First-principles data

According to PET-OMat-S (machine-learned potential), tetragonal intermetallic Co3Au5 (space group P4mm) has a bulk modulus of 142 GPa.

According to vdW-DF-cx, zinc-blende gallium(III) nitride has a bulk modulus of 186 GPa. In experiments on GaN (wurtzite, P63mc), the bulk modulus is 187 GPa (high-pressure X-ray diffraction).

According to PET-OMat-S (machine-learned potential), rhombohedral AlBGa2N4 (space group R3m) has a bulk modulus of 201 GPa.

According to r²SCAN, orthorhombic BTO (space group Cmcm) (at 4 GPa) has a bulk modulus of 174 GPa. When BaTiO3 (P4mm) at ambient pressure is measured, the bulk modulus is 162 GPa.

At the GGA-PBE level, trigonal Mg3SSeTe (space group P3m1) shows a bulk modulus of 43 GPa.

According to DFT-LDA, trigonal tungsten disulphide (space group P-3m1) has a bulk modulus of 68 GPa. In experiments on WS2 (P63/mmc), the bulk modulus is 61 GPa.

At the CHGNet 0.3.0 (machine-learned potential) level, cubic BaSnO3 (space group Pm-3m) shows a bulk modulus of 119 GPa. Measurements on it find a bulk modulus of 178 GPa (cubic perovskite, powder, high-pressure x-ray diffraction).

At the EAM (force field) level, cubic tungsten (space group Im-3m) shows a bulk modulus of 308 GPa. Measurements on it find a bulk modulus of 323.2 GPa (300 K).

At the GFN1-xTB (tight binding) level, hexagonal ordered Sn0.5Ge0.5 (space group P6_3mc) shows a bulk modulus of 65 GPa.

At the rigid-ion Morse (force field) level, h-BN-type magnesia shows a bulk modulus of 134 GPa. In experiments on MgO (periclase, Fm-3m), the bulk modulus is 163 GPa (adiabatic).

According to r²SCAN, cubic intermetallic ScNiBi (space group F-43m) (in the ScNiSb lattice) has a bulk modulus of 131 GPa.

At the MACE-MPA-0 (machine-learned potential) level, orthorhombic HfZr2TaO8 (hafnium zirconium tantalum oxide) (space group C222) shows a bulk modulus of 151 GPa.

According to SevenNet-0 (machine-learned potential), MnHI (space group P63/mmc) has a bulk modulus of 24 GPa.

According to GGA-PBEsol, zinc-blende GeC (space group F-43m) has a bulk modulus of 186 GPa.

According to PET-OMat-S (machine-learned potential), hexagonal intermetallic CaLi9Co2 (space group P6/mmm) has a bulk modulus of 20 GPa.

At the PBE+D3(BJ) level, trigonal ordered AlSe0.5S0.5 (space group P-3m1) (in the Ga2SeS lattice) shows a bulk modulus of 35 GPa.

According to PET-OMat-S (machine-learned potential), rhombohedral intermetallic AgCu2Al2 (space group R3m) has a bulk modulus of 107 GPa.

According to EAM (force field), tetragonal intermetallic Fe6CoNi (space group P4/mmm) has a bulk modulus of 169 GPa.

At the PET-MAD-S 1.6 (machine-learned potential) level, monoclinic VTi3Si4 (vanadium titanium silicide) (space group Pm) shows a bulk modulus of 148 GPa.

At the SevenNet-l3i5 (machine-learned potential) level, rhombohedral GeO6Zn2Zr (space group R3) shows a bulk modulus of 178 GPa.

At the GGA-PBE level, cubic ordered Si0.125Ge0.875 (space group P-43m) (remark: doubtful: the k-mesh, or the interpolation on it, may be too coarse) shows a bulk modulus of 55 GPa.

According to SCC-DFTB (tight binding), silicon-II has a bulk modulus of 147 GPa. Experiment gives Si (Fd-3m) a bulk modulus of 98.8 GPa (300 K).

According to PET-OMat-S (machine-learned potential), orthorhombic As2B2In2PSb (space group Pmm2) has a bulk modulus of 72 GPa.

According to SevenNet-l3i5 (machine-learned potential), triclinic YScIn2N4 (yttrium scandium indium nitride) (space group P-1) has a bulk modulus of 164 GPa.